DFT results

Compound, Symmetry, lab value, Method, Result
Na6MgO4 (sodium magnesium oxide), "P6_3mc, #186", -, hybrid DFT (HSE06), calculated minimum direct band gap 3.75 eV; calculated E_g (with SOC) 3.74 eV
C11H13ClN2O5S, "P-1, #2", -, r2SCAN+rVV10, calculated minimum direct band gap 2.18 eV
Ga3AlN4, Cm, "Al0.25Ga0.75N (alloy, amorphous): optical gap 4.1 eV (film, from transmission cutoff near 300 nm, UV-visible transmission); Ga3AlN4 (alloy, P63mc): band gap 3.95 eV (film, 106 nm, 300 K, spectroscopic ellipsometry)", GW (G0W0 from r2SCAN), calculated minimum direct band gap 4.09 eV; QP renormalization factor Z_VBM 0.79; quasiparticle weight at the conduction band minimum 0.82; calculated E_g (with SOC) 4.09 eV; calculated lowest direct bandgap including spin-orbit interaction 4.09 eV
TiP2O7, "P2_1/c, #14", -, hybrid DFT (HSE06), calculated minimum direct band gap 4.43 eV; calculated E_g (with SOC) 4.43 eV